[hybrid DFT (HSE06)] IrSbSe4 (#12): HSE06 hole complexity factor = 2.0, smallest principal hole effective mass (HSE06) = 0.24 m_e, HSE06 hole effective mass along the heaviest direction = 1.47 m_e, minimum vertical separation between the two highest valence bands near the VBM (HSE06) = 0.31 eV, assured hole complexity factor calculated with the HSE06 hybrid functional = 1.9, assured valence-band density of states effective mass at the HSE06 level = 0.66 m_e
[r²SCAN+D4] ordered GeSe0.5S0.5 (#11): G = 21 GPa, Young's modulus of elasticity = 49 GPa
[DFT (r2SCAN)] CsTl5Bi2 (#71): net magnetic moment μ = 0.00 μ_B/atom
[py-sc-fermi, on r²SCAN's energies with HSE06's band edges] Sr5Bi2O2 (#123) (remark: for the dopant alone): log₁₀(ne/cm⁻³) at 300 K = 19.9, depth of the electron chemical potential below the bottom of the conduction band at 300 K = -0.20 eV
[DFT (r2SCAN)] Zr5C4 (#166), dilute Te impurity: enthalpy of solution of Te substituting for C = 1.41 eV, C-site substitutional solution enthalpy of Te at solute saturation = 3.35 eV, relaxation volume of Te on the C site = 18.3 Å^3
[DFT (r2SCAN)] Ga2O3 (#60): average volume per atom = 9.4 A^3/atom; vs measured: Ga2O3 (C2/m): volume = 10.44 Å³/atom (273 K, diffraction)
[r²SCAN+rVV10] TlInTe (#156): crystallographic density Dx = 7.55 g/cc, E_compound − E_competing phases = 45 meV atom⁻¹, energy of cohesion = 2.78 eV atom⁻¹, DOS(EF) = 0.12 per eV per atom
[DFT (r2SCAN)] Tl2CdGeTe4 (#121): crystallographic density Dx = 6.97 g/cc, E_compound − E_competing phases = -6 meV atom⁻¹, energy of cohesion = 2.62 eV atom⁻¹
[hybrid DFT (HSE06)] KNaTiO3 (#63): average volume per atom = 14.5 A^3/atom
[DFT (r2SCAN)] HfTa4C5 (I4/m): ΔHf = -0.78 eV atom⁻¹
[DFT (r2SCAN)] WBe8Ge4Si3P16 (I-4): average volume per atom = 17.3 A^3/atom
[r²SCAN, against HSE06's band edges] orthorhombic CaF2, cobalt in an interstitial position (Co_i): defect donor level below the conduction band edge = 3.14 eV, acceptor ionization energy = 8.34 eV, depth ΔE of the deepest defect level from the closer of Ec and Ev = 4.68 eV
[DFT (r2SCAN)] ScMgMo (#129): bulk modulus = 74 GPa
[G₀W₀@r²SCAN (with r²SCAN's spin-orbit coupling added)] Zn3Se2S (#9): calculated lowest direct G₀W₀ quasiparticle gap including SOC = 2.92 eV, lowest direct bandgap relative to the fundamental bandgap (one-shot GW with spin-orbit interaction) = 0.00 eV
[r²SCAN+rVV10] La3In5 (#63): net magnetic moment μ = 0.00 μ_B/atom
[hybrid DFT (HSE06)] CaLa2CoO6 (R-3): calculated energy band gap = 3.03 eV
[PET-MAD, on structures that it relaxed and DFT didn't] Os2Ir (#63), (010)-oriented surface (remark: on (010)): H2 dissociation barrier starting from the gas-phase molecule, with energies and relaxed structures from a machine-learned interatomic potential = 0.00 eV
[r²SCAN+rVV10] Cu2HgGeSeS3 (Cm): net magnetic moment μ = 0.00 μ_B/atom
[RPBE] CoS2 (Pa-3), (100) surface: DFT-RPBE adsorption energy E_ads of C = 3.163 eV, CH3 adsorption energy (RPBE) = 1.15 eV, relative adsorption energy Ead(C) − Ead(CH3) at the RPBE level = 2.01 eV
[DFT-PBEsol] ScHf3N4 (#221): G = 184 GPa, Young's modulus of elasticity = 449 GPa
[DFT (r2SCAN)] Cu2GeSe2S (#44): average volume per atom = 20.5 A^3/atom
[r²SCANh] ordered Mg0.75Zn0.25Ga2SnN4 (#119): calculated energy band gap = 2.18 eV
[DFT (r2SCAN)] Ba2TaO4 (#139), spin-unpolarized: crystallographic density Dx = 7.69 g/cc, energy of cohesion = 6.37 eV atom⁻¹, DOS(EF) = 0.288 per eV per atom
[DFT (r2SCAN)] MnGe (#123): net magnetic moment μ = 0.00 μ_B/atom; vs measured: MnGe (cubic B20 (FeSi type), P213): saturation moment per atom = 1 μB (ceramic, high-field magnetisation)
[DFT (r2SCAN)] CaZn2N2 (#164): average volume per atom = 12.3 A^3/atom
[hybrid DFT (HSE06)] ordered CuInSe0.5S1.5 (#5): calculated energy band gap = 1.12 eV; vs measured: CuInSe0.5S1.5 (alloy, I-42d): band gap = 1.33 eV (film, 295 K, optical transmission)
[DFT (r2SCAN)] ZnSnP4O12 (#15): net magnetic moment μ = 0.00 μ_B/atom
[DD-r²SCANH with spin-orbit coupling] ordered Hg0.5Cd0.25Zn0.25S (#121): calculated energy band gap = 1.57 eV
[hybrid DFT (HSE06)] TlGe3SbTe5 (#8): calculated energy band gap = 0.32 eV
[DFT (r2SCAN)] Rh2Ta9S6 (#189): G = 53 GPa, Young's modulus of elasticity = 140 GPa
[optB86b-vdW] NiTe (R-3m): average volume per atom = 21.0 A^3/atom; vs measured: NiTe (P63/mmc): volume = 18.45 Å³/atom (diffraction)
[G₀W₀@r²SCAN] SrGe(BO3)2 (#148), start: r²SCAN: minimum direct gap from r²SCAN-based G₀W₀ = 8.09 eV, difference between the direct and fundamental band gaps (G0W0 from r2SCAN) = 0.32 eV